First-principles data

- Ga$_5$AlAs$_6$ [P3m1, no. 156]: r²SCAN calculated E$_g$^dir 1.073 eV
- TiO$_2$ [P3$_2$21, no. 154], -2.4% isotropic strain within the (11$\bar{2}$0) plane: GGA-PBEsol (remark: without LO-TO splitting) maximum zone-center phonon frequency (no LO-TO splitting) 960 cm-1; vs lab value: unstrained TiO2 (rutile, P42/mnm): highest zone-centre phonon = 826 cm⁻¹ (Raman)
- Cu4SnAs4 [P-43m]: r²SCAN+D3(BJ) V/N 20.1 Å³ per atom
- CdScAlTe$_4$ [I$\bar{4}$, no. 82]: r²SCAN hole conductivity effective mass (directional harmonic mean) 1.113 m₀